Simulation summary

1. Pd4Ag (space group R-3m), +2% uniaxial strain along [11-20]: EAM (force field) cell volume per atom 15.2 Å3/atom
2. hexagonal Ba1 O3 Pt1 (space group P6_322, no. 182): DFT (r2SCAN) cell volume per atom 17.3 Å3/atom
3. MnCo (space group Pnma): hybrid DFT (HSE06) cell volume per atom 9.9 Å3/atom
4. layered LiCrO2, -1.6% uniaxial strain along [0001]: rigid-ion Morse (force field) (remark: not the ground state) cell volume per atom 8.7 Å3/atom [measured: unstrained LiCrO2 (R-3m): volume 8.76 Å³/atom (diffraction)]
5. tetragonal Al4 La2 Li3 Mg1 (space group P-4m2, no. 115): DFT (r2SCAN) cell volume per atom 22.5 Å3/atom
6. tetragonal Au2 In2 Sr1 (space group P4/nmm, no. 129): r²SCAN+SOC cell volume per atom 24.8 Å3/atom [measured: Au2 In2 Sr1 (Pnma): volume 24.10 Å³/atom (273 K, diffraction)]
7. orthorhombic Ni1 O3 Sc1 (space group Pnma, no. 62), spins alternating (010) planes: DFT (PBEsol) cell volume per atom 9.4 Å3/atom
8. monoclinic O1 Sb2 Ti6 (space group C2/m, no. 12): DFT (r2SCAN) cell volume per atom 16.4 Å3/atom
9. CaHg3STe3 (space group Amm2): DFT (r2SCAN) cell volume per atom 35.2 Å3/atom
10. cubic Cu1 Pt1 (space group Pm-3m, no. 221): CHGNet 0.3.0 (machine-learned potential) cell volume per atom 13.8 Å3/atom
11. rhombohedral As4 Ga3 In4 Sb3 (space group R3m, no. 160), +2% biaxial strain in the (0001) plane: MACE-MPA-0 (machine-learned potential) cell volume per atom 30.6 Å3/atom
12. rhombohedral C3 Ge13 (space group R3m, no. 160): DFT (r2SCAN) cell volume per atom 18.6 Å3/atom
13. tetragonal Al3 Ni1 Ru2 (space group P4/mmm, no. 123), +1.6% uniaxial strain along [001]: MS-B86bl cell volume per atom 13.0 Å3/atom
14. tetragonal Cu1 Ir1 (space group I4_1/amd, no. 141): DFT (PBEsol) cell volume per atom 12.8 Å3/atom
15. LaCuSe3 (space group R-3c): AM05 cell volume per atom 22.2 Å3/atom
16. tetragonal Cu8 W1 (space group I4/mmm, no. 139): DFT (r2SCAN) cell volume per atom 12.1 Å3/atom
17. CaSnS2 (space group P4/nmm), started as P21/m: PET-OMat-S (machine-learned potential) cell volume per atom 24.4 Å3/atom
18. murchisite (Cr5S6) (space group P-31c): DFT (PBEsol) (remark: not the ground state) cell volume per atom 14.6 Å3/atom [measured: volume 16.21 Å³/atom (diffraction)]
19. SrCu4Sn2 (space group I4/mcm): DFT (r2SCAN) cell volume per atom 18.5 Å3/atom
20. orthorhombic Nb3 Ta1 Ti1 (space group Fmm2, no. 42): DFT (PBEsol) cell volume per atom 17.3 Å3/atom
21. orthorhombic Ag1 Al1 Mo3 Ru3 (space group Pmm2, no. 25): r²SCAN+SOC cell volume per atom 14.9 Å3/atom
22. triclinic Al2 Cu2 Se6 Zn1 (space group P1, no. 1): DFT (PBEsol) cell volume per atom 22.2 Å3/atom
23. orthorhombic Hg5 S1 Te4 (space group Imm2, no. 44): Stillinger-Weber (force field) cell volume per atom 31.7 Å3/atom
24. tetragonal C4 Hf1 P1 Zr4 (space group I4/mmm, no. 139): DFT (PBEsol) cell volume per atom 13.7 Å3/atom